At the DFT-PBE level, hexagonal Ti₂Sn in P6₃/mmc, No. 194 shows a volume of 18 Å³/atom. Experiment gives it a volume of 17.81 Å³/atom (diffraction). According to DFT-PBEsol, rhombohedral Sr₂NBr (strontium nitride bromide) in R-3m, No. 166 has a volume of 24 Å³/atom. In experiments on Sr2NBr (R-3m), the volume is 24.37 Å³/atom (diffraction).